Within HSE06 hybrid DFT, tetragonal Ta2NbRu (P4/mmm) (-1.5% biaxial strain in the (100) plane) (remark: without LO-TO splitting) is found to have a highest-frequency Γ mode without LO–TO splitting of 267 cm^-1.
rhombohedral Ga5N3As2 (R3m) (-2% biaxial strain in the (10-10) plane) was studied in CHGNet 0.3.0 (machine-learned potential) (remark: without LO-TO splitting), where its highest-frequency Γ mode without LO–TO splitting equals 508 cm^-1.
Within MACE-MPA-0 (machine-learned potential), TaNbW2C2 (P3m1) (remark: without LO-TO splitting) is found to have a highest-frequency Γ mode without LO–TO splitting of 489 cm^-1.
Within HSE06 hybrid DFT, tetragonal Ti3NiRh2 (P4/mmm) (remark: without LO-TO splitting) is found to have a highest-frequency Γ mode without LO–TO splitting of 268 cm^-1.
Within BEEF-vdW, cubic Sc3FeO (Pm-3m) (remark: without LO-TO splitting) is found to have a highest-frequency Γ mode without LO–TO splitting of 450 cm^-1.
Within DFT (PBEsol), monoclinic Sn2HfGeP4 (Cm) (remark: without LO-TO splitting) is found to have a highest-frequency Γ mode without LO–TO splitting of 407 cm^-1.
Within DFT-LDA, TiTe (P-6m2) (remark: without LO-TO splitting) is found to have a highest-frequency Γ mode without LO–TO splitting of 260 cm^-1.
orthorhombic Zr6Ta3Ir2Rh (Cmmm) (+2.25% biaxial strain in the (100) plane, other dimensions held) was studied in r2SCAN meta-GGA (remark: without LO-TO splitting), where its highest-frequency Γ mode without LO–TO splitting equals 202 cm^-1.
orthorhombic ordered In0.2Al0.8Sb (Imm2) (-1.5% biaxial strain in the (001) plane) was studied in r2SCAN meta-GGA (remark: without LO-TO splitting), where its highest-frequency Γ mode without LO–TO splitting equals 330 cm^-1.
Within DFT (PBEsol), tetragonal Nb4Cr (I4/m) (remark: without LO-TO splitting) is found to have a highest-frequency Γ mode without LO–TO splitting of 239 cm^-1.
Within HSE06 hybrid DFT, cubic SnO2 (Pa-3) (+0.5% uniaxial strain along [111]) (remark: without LO-TO splitting) is found to have a highest-frequency Γ mode without LO–TO splitting of 668 cm^-1. In the lab, unstrained SnO2 (rutile (cassiterite), P42/mnm) shows a highest zone-centre phonon of 773 cm⁻¹ (Raman).
Within DFT (PBEsol), hexagonal ThTlInF6 (P-6) (remark: without LO-TO splitting) is found to have a highest-frequency Γ mode without LO–TO splitting of 437 cm^-1.
orthorhombic MoTaW4 (Cmmm) was studied in EAM (force field) (remark: without LO-TO splitting), where its highest-frequency Γ mode without LO–TO splitting equals 237 cm^-1.
Within HSE06 hybrid DFT, trigonal Y3As2Bi (P-3m1) (-1.6% biaxial strain in the (0001) plane) (remark: without LO-TO splitting) is found to have a highest-frequency Γ mode without LO–TO splitting of 211 cm^-1.
trigonal In5AlP4Sb2 (P3m1) (+0.75% uniaxial strain along [1-100]) was studied in GAM (remark: without LO-TO splitting), where its highest-frequency Γ mode without LO–TO splitting equals 412 cm^-1.
Within AM05, Na2LiRhH6 (P-3m1) (remark: without LO-TO splitting) is found to have a highest-frequency Γ mode without LO–TO splitting of 1898 cm^-1.
Within PET-OMat-S (machine-learned potential), monoclinic Zn4SeS2Te (Cm) (+3.6% uniaxial strain along [100], other dimensions held) (remark: without LO-TO splitting) is found to have a highest-frequency Γ mode without LO–TO splitting of 259 cm^-1.
zincite (ZnO) (+2.4% biaxial strain in the (10-10) plane, other dimensions held) was studied in r2SCAN meta-GGA (remark: without LO-TO splitting), where its highest-frequency Γ mode without LO–TO splitting equals 511 cm^-1. In experiments on unstrained ZnO (P63mc), the highest zone-centre phonon is 551.7 cm⁻¹ (single crystal, 10 K, inelastic neutron scattering).
Within DFT-LDA, trigonal CsYCdI6 (P312) (remark: without LO-TO splitting) is found to have a highest-frequency Γ mode without LO–TO splitting of 181 cm^-1.
Within SevenNet-0 (machine-learned potential), tetragonal Pb2InO3F (P4/nmm) (remark: without LO-TO splitting) is found to have a highest-frequency Γ mode without LO–TO splitting of 589 cm^-1.
Within r2SCAN meta-GGA, trigonal ZrHfNbN3 (P3m1) (-2.25% biaxial strain in the (0001) plane, other dimensions held) (remark: without LO-TO splitting) is found to have a highest-frequency Γ mode without LO–TO splitting of 575 cm^-1.
tetragonal Cs2Li2SeTe (P4mm) was studied in DFT (PBEsol) (remark: without LO-TO splitting), where its highest-frequency Γ mode without LO–TO splitting equals 329 cm^-1.
monoclinic Zr2TiS6 (C2/m) was studied in rVV10 (remark: without LO-TO splitting), where its highest-frequency Γ mode without LO–TO splitting equals 332 cm^-1.
tetragonal TiNb2Mn3 (P4/mmm) was studied in DFT (PBEsol) (remark: without LO-TO splitting), where its highest-frequency Γ mode without LO–TO splitting equals 329 cm^-1.
orthorhombic SrO2 (Cmcm) (-2% uniaxial strain along [100]) was studied in GAM (remark: without LO-TO splitting), where its highest-frequency Γ mode without LO–TO splitting equals 830 cm^-1. Measurements on unstrained SrO2 (I4/mmm) find a highest zone-centre phonon of 865 cm⁻¹ (powder, Raman).
Within DFT (PBEsol), LaYCo (Immm) (at 8 GPa) (remark: without LO-TO splitting) is found to have a highest-frequency Γ mode without LO–TO splitting of 212 cm^-1.
Within r2SCAN meta-GGA, orthorhombic CoPt3O6 (Cmmm) (remark: not the ground state; without LO-TO splitting) is found to have a highest-frequency Γ mode without LO–TO splitting of 738 cm^-1.
cubic CrAg3Se4 (P-43m) was studied in PET-OMat-S (machine-learned potential) (remark: without LO-TO splitting), where its highest-frequency Γ mode without LO–TO splitting equals 269 cm^-1.
Within PET-OMat-S (machine-learned potential), tetragonal Ca8SnGeP2 (I4/mmm) (remark: without LO-TO splitting) is found to have a highest-frequency Γ mode without LO–TO splitting of 220 cm^-1.
Within r2SCAN meta-GGA, orthorhombic HfPb2GeO8 (Cmm2) (remark: without LO-TO splitting) is found to have a highest-frequency Γ mode without LO–TO splitting of 754 cm^-1.
Within MACE-MPA-0 (machine-learned potential), monoclinic CaGeTe2 (Pm) (remark: without LO-TO splitting) is found to have a highest-frequency Γ mode without LO–TO splitting of 164 cm^-1.
Within r2SCAN meta-GGA, rhombohedral Ir (R-3m) (remark: without LO-TO splitting) is found to have a highest-frequency Γ mode without LO–TO splitting of 191 cm^-1.